First-principles data

Calculations on monoclinic AlAgSSe (Pm) with vdW-DF-cx yield a volume per atom of 22 Å³/atom.
Calculations on monoclinic indium tantalate ((001) plane strained biaxially by -1%) with PET-OMat-S (machine-learned potential) yield a volume per atom of 12 Å³/atom. Experiment gives unstrained InTaO4 (P2/c) a volume of 11.98 Å³/atom (diffraction).
With mBEEF, we obtain for rhombohedral HfTeH2 (R3m) a volume per atom of 13 Å³/atom.
With rVV10, we obtain for monoclinic B2BrI5 (Pm) a volume per atom of 36 Å³/atom.
With r2SCAN+rVV10, we obtain for trigonal WTiSSe3 (P3m1) a volume per atom of 21 Å³/atom.
Calculations on monoclinic Pb2KRbS3 (Cm) with PET-MAD-S 1.6+D3(BJ) (machine-learned potential) yield a volume per atom of 31 Å³/atom.
With PET-OMat-S (machine-learned potential), we obtain for tetragonal Sn2CGe (P-4m2) a volume per atom of 23 Å³/atom.
With GGA-PBEsol, we obtain for monoclinic SnCaSr2Te2Se2 (P2/m) a volume per atom of 31 Å³/atom.